## Nb₂Ti₂C₃ (C2/m), in the W₂Nb₂C₃ lattice
r2SCAN results
density of states within about 0.2 eV of the Fermi level: 0.369 states/eV per atom

## Sr₄TeSe₃ (I4/mmm)
HSE06 results
density: 4.558 g/cm³
mean distance to the nearest neighbour: 3.159 Å
lattice constant a: 6.392 Å
lattice constant c: 25.50 Å

## PbSnBe₂As₄ (I4̄)
HSE06 results
calculated band gap: 0.55 eV

## Bi₂AuLiSe₄ (P2/m)
PET-OMat-S (machine-learned potential) results
lowest optical phonon at the zone centre (negative if imaginary): -84.57 cm⁻¹

## CsH (caesium hydride) (Pm3̄m), biaxial ε∥ = +2%, (111) plane
PBEsol results
volume: 26.6 Å³/atom
experimental value: unstrained CsH (Fm-3m): volume = 32.40 Å³/atom (diffraction)

## PbHf₃In₄Te₄ (Pm)
HISS results
calculated band gap: 0.00 eV

## C15 Cr₂Nb, under an applied pressure of 4.5 GPa
PET-OMAD-S (machine-learned potential) results
volume: 13.2 Å³/atom
experimental value: Cr2Nb (Fd-3m) at ambient pressure: volume = 14.13 Å³/atom (diffraction)

## Cu₂CaSiSe₃Te (Cm), 44% unlike-species pairs, Cm ordering
PBEsol results
formation energy: -0.58 eV/atom

## Rb2CdPb (Cmcm)
PBEsol results
volume: 41.4 Å³/atom

## La6Bi3PSe2 (C2/m)
PBEsol results
density of states within about 0.4 eV of the Fermi level: 0.397 states/eV per atom

## TiZr₃Te₈ (R3̄m), under an applied pressure of 1 GPa
r2SCAN results
remark: doubtful
density of states within about 0.4 eV of the Fermi level: 0.304 states/eV per atom

## Al₁₀Cu₂Rh₃Pt (Amm2)
PBEsol results
density of states within about 0.4 eV of the Fermi level: 0.287 states/eV per atom